Calculated properties

ZnMnSe₂ (space group R3m) was studied in r2SCAN, where its density equals 4.84 g/cm³, its energy above competing phases equals 14 meV/atom and its cohesive energy equals 3.32 eV/atom. In experiments on Zn0.5Mn0.5Se (alloy, wurtzite, P63mc), the density is 4.7869 g/cm³ (X-ray density, X-ray diffraction).
Within r2SCAN+D4, LiBi₃O₆ (space group R3) is found to have a formation energy of -1.26 eV/atom.
Within HSEsol, AgZn₂AlTe₄ (space group I4̄2m) is found to have a calculated least direct gap of 2.02 eV, a density of 5.58 g/cm³ and an energy above competing phases of 4 meV/atom.
Within r2SCAN+U, FeMoF6 (space group P2/c) is found to have a density of 4.16 g/cm³ and an energy above competing phases of 8 meV/atom.
trirutile magnesium tantalate was studied in PBE, where its volume equals 11.7 Å³/atom. In the lab, it shows a volume of 11.38 Å³/atom (diffraction).
Within PBE, aluminum tantalate (space group Pnc2) is found to have a formation energy of -2.87 eV/atom.
HgGa2GeP4 (space group I-42m) was studied in r2SCAN, where its formation energy equals -0.26 eV/atom.
LiBaI₃ (space group Cmcm) was studied in r2SCAN, where its magnetic moment equals 0.00 μB/atom.